DFT results

Within RS-DDH, tetragonal MgAg₂SnSe₄ (I-4, tetragonal) is found to have a calculated bandgap of 1.28 eV.
Within DSH, orthorhombic K₂PdTe₂ (Immm, orthorhombic) is found to have a calculated bandgap of 1.21 eV.
tetragonal PbSnSe₂ (P4/mmm, tetragonal) was studied in PBEsol, where its calculated bandgap equals 0.00 eV.
triclinic TiZr₂Se₃S₃ (P1, triclinic) was studied in HISS, where its calculated bandgap equals 1.28 eV.
Within HSE06, CuZn2Ga (P63/mmc) is found to have a calculated bandgap of 0.00 eV.
Within r2SCANh, monoclinic HgZn₂Te₃ (C2, monoclinic) is found to have a calculated bandgap of 1.24 eV.
tetragonal Bi₂OS₂ (P4/nmm, tetragonal) (+1% (001) biaxial strain) was studied in DSH+SOC, where its calculated bandgap equals 0.61 eV. Experimentally, unstrained Bi2OS2 (tetragonal layered, CeOBiS2 type, P4/nmm) has a band gap of 0.99 eV (powder, diffuse reflectance).
Within HISS, InGaSb2 (Cm) is found to have a calculated bandgap of 0.65 eV. As measured, Ga0.5In0.5Sb (alloy, F-43m) has a band gap of 0.34 eV.
Rb2NbSeBr3Cl2 (Fmm2) was studied in PBEsol, where its calculated bandgap equals 1.13 eV.
Within HSE06, orthorhombic CaHN (Pnma, orthorhombic) is found to have a calculated bandgap of 3.41 eV.
monoclinic CoNi₃ (C2/m, monoclinic) was studied in PBEsol, where its calculated bandgap equals 0.00 eV.
Within RS-DDH, Mg2PbGeP2As2 (C2) is found to have a calculated bandgap of 1.11 eV.